Computed values

Ruddlesden-Popper Ba2PbO4 (I4/mmm), at 15 GPa by PET-OMat-S (machine-learned potential) -> atomic volume 16.2 Å3/atom; vs expt.: Ba2PbO4 (I4/mmm) at ambient pressure: volume 17.53 Å³/atom (diffraction)
high quartz (O$_{2}$Si), (0001) biaxial strain, ε = -0.8% by DFT (PBEsol) -> atomic volume 13.8 Å3/atom; vs expt.: unstrained O2Si (P6222): volume 13.23 Å³/atom (diffraction)
hexagonal BP (P-6m2), (0001) biaxial strain, ε = -1% by GFN1-xTB (tight binding) -> atomic volume 15.6 Å3/atom; vs expt.: unstrained BP (F-43m): volume 11.68 Å³/atom (diffraction)
tetragonal BrCs$_{2}$I$_{5}$Si (I4mm) by DFT (PBEsol) -> atomic volume 39.3 Å3/atom
hexagonal GaKO$_{4}$Si (P6$_{3}$) by MACE-MPA-0+D3(BJ) (machine-learned potential) -> atomic volume 15.1 Å3/atom
SnBr4 (P21/c), at 2 GPa by PET-OMAD-S+D3(BJ) (machine-learned potential) -> atomic volume 28.6 Å3/atom; vs expt.: SnBr4 (P21/c) at ambient pressure: volume 38.96 Å³/atom (diffraction)
wurtzite AlSb, (0001) biaxial strain, ε = +0.75% by optB88-vdW -> atomic volume 30.6 Å3/atom; vs expt.: unstrained AlSb (F-43m): volume 28.86 Å³/atom (diffraction)
trigonal Hg$_{3}$SeTe$_{5}$Zn$_{3}$ (P3m1) by DFT (PBEsol) -> atomic volume 30.1 Å3/atom
SnGe (F-43m) by optB86b-vdW -> atomic volume 29.2 Å3/atom
hexagonal Ag$_{3}$InNi$_{2}$ (P-6m2), (0001) biaxial strain, ε = +1% by DFT (r2SCAN) -> atomic volume 16.0 Å3/atom
trigonal S$_{2}$Se$_{6}$TaW$_{3}$ (P3m1) by GFN1-xTB (tight binding) -> atomic volume 18.2 Å3/atom
cubic BaO$_{6}$SrTi$_{2}$ (Fm-3m), (111) biaxial strain, ε = +0.75% by MACE-MPA-0 (machine-learned potential) -> atomic volume 12.8 Å3/atom
In3AsSb2 (I-4m2) by rSCAN -> atomic volume 33.0 Å3/atom
trigonal AuCl$_{3}$In$_{2}$ (P-3m1) by DFT (PBE) -> atomic volume 28.7 Å3/atom
gamma-Ge3N4 (Fd-3m) by MACE-MPA-0 (machine-learned potential) -> atomic volume 10.3 Å3/atom
orthorhombic ReW$_{3}$ (Immm), +0.8% strain applied along the [010] axis by PET-OMat-S (machine-learned potential) -> atomic volume 16.0 Å3/atom